First-principles data

At the PET-OMat-S (machine-learned potential) level, LaPtGaN in P4/nmm, No. 129 (-1.2% uniaxial strain along [100]) shows a volume per atom of 17.9 A^3/atom.
At the GLLB-SC level, B2PAs in R3m (+2.4% biaxial strain in the (10-10) plane) shows an average electron effective mass of 0.30 m₀.
At the HSEsol level, ScV2B6 in P6/mmm (P6/mmm order with 42% unlike pairs) shows a theoretical energy band gap of 0.00 eV.
According to PET-OMAD-S (machine-learned potential), Bi2Ir2O7 in Fd-3m (-0.75% biaxial strain in the (111) plane) has a volume per atom of 12.3 A^3/atom.
According to DFT (PBEsol), RbAuH2S2 in Pm, No. 6 (remark: doubtful) has a hole effective mass (harmonic mean over directions) of 0.287 m₀.
At the DFT-LDA level, Zr3S in P6_322, No. 182 (remark: doubtful: it includes the strain energy of another functional's geometry) shows a ΔEf of -0.86 eV atom⁻¹.
At the DFT (PBEsol) level, NiNb2O6 in Cmmm (remark: not the ground state) shows a magnetization M of 0.22 μB/atom.
As measured, HfGeO4 (I41/a) has a volume of 10.34 Å³/atom (diffraction). According to SevenNet-l3i5+D3(BJ) (machine-learned potential), HfGeO4 (hafnium germanate) in I-4m2, No. 119 has a volume per atom of 12.5 A^3/atom.
At the HSE12s level, Rb2K2Zn2SiGe in Cm, No. 8 (Cm order with 50% unlike pairs) shows a theoretical energy band gap of 0.71 eV.
At the r2SCAN meta-GGA level, Hf2O3 (hafnium sesquioxide) in C2/m, No. 12 (+0.75% uniaxial strain along [010]) shows an a-axis lattice constant of 5.348 Å, a unit-cell edge length b of 9.238 Å, a unit-cell edge length c of 5.424 Å, a density ρ of 10.43 g/cm³, an average nearest-neighbour interatomic distance of 2.134 Å and a minimum first-shell coordination distance d_min of Hf of 2.101 Å.
At the r2SCAN meta-GGA level, a free-standing 2D crystal of OsReO6 (+0.8% biaxial strain in its plane) (remark: doubtful: two programs disagree under PBEsol) shows an energy difference ΔE with respect to the unstrained lattice of 2.197 meV per atom.
At the DFT (PBEsol) level, BaSbTe2F in P4/mmm, No. 123 shows an elastic constant C33 of 111.7 GPa, an elastic constant C44 of 12.85 GPa, a polycrystalline Poisson's ratio ν (Hill average) of 0.291, a longitudinal sound speed in the polycrystalline material of 3.729 km/s, a transverse elastic wave velocity in the polycrystal of 2.025 km/s and a Debye characteristic temperature from elastic data of 214.8 K.
Experiment gives Sr2Sb2O7 (Imma) an optical gap of 4.3 eV (from a Tauc plot, at an unstated temperature, by diffuse reflectance, on a powder). At the HSE06 hybrid DFT level, Sr2Sb2O7 (strontium pyroantimonate) in Cmcm, No. 63 shows a theoretical energy band gap of 0.41 eV.
According to LDA+U, C8H12Cl4N4O2V2 in P-1 (at 0.5 GPa) has a magnetization M of 0.06 μB/atom.
At the SevenNet-0 (machine-learned potential) level, MgCd7S5Se3 in P3m1 (remark: without LO-TO splitting) shows a highest Γ-point phonon frequency of 322 cm-1.
According to PBEsol+DMFT, D019 MoCo3 in P63/mmc has a highest long-lived on-site d-electron moment in the paramagnetic (PM) phase of 0.240 μ_B, a largest instantaneous d-electron local moment of 1.765 μ_B and a quasiparticle mass enhancement of 1.531.
At the r2SCAN meta-GGA level, SrLi6Zn4 in P-6m2, No. 187 shows a N(E) within ~0.4 eV of EF of 0.450 states/eV per atom.
At the WC level, Ba2ZnPBi in Cmc2_1, No. 36 (remark: doubtful: it includes the strain energy of another functional's geometry) shows a ΔEf of -0.86 eV atom⁻¹.
According to DFT (PBEsol), Nb2Rh2GaBi in I-42d (remark: doubtful) has an average electron effective mass of 0.21 m₀.
At the DFT (PBEsol) level, RuCu3Ga5 in I-4m2, No. 119 (at 5 GPa) shows a R(589 nm) of 64.08 %, a real refractive index (589 nm) of 3.443, an imaginary refractive index (589 nm) of 4.313, a real refractive index (193 nm) of 0.970 and an imaginary refractive index (193 nm) of 2.217.
At the DFT (PBEsol) level, FeIr3 in Pm-3m (+0.75% uniaxial strain along [110]) shows a N(E) within ~0.4 eV of EF of 1.106 states/eV per atom, a highest spin moment of any atom of 2.267 μ_B, an energy difference ΔE with respect to the unstrained lattice of 1.126 meV per atom and a uniaxial stress σ (positive in tension) of 3.648 GPa.
At the HSE06 hybrid DFT level, MnTe2 (manganese ditelluride) in R-3m, No. 166 shows a magnetization M of 1.06 μB/atom.
At the SOGGA level, Cd3ZnS3Se in P4/mmm shows a theoretical energy band gap of 0.00 eV.
Experiment gives CdPo (F-43m) a volume of 37.01 Å³/atom (diffraction). At the DFT (PBEsol) level, CdPo (cadmium polonide) in F-43m, No. 216 shows a volume per atom of 37.4 A^3/atom.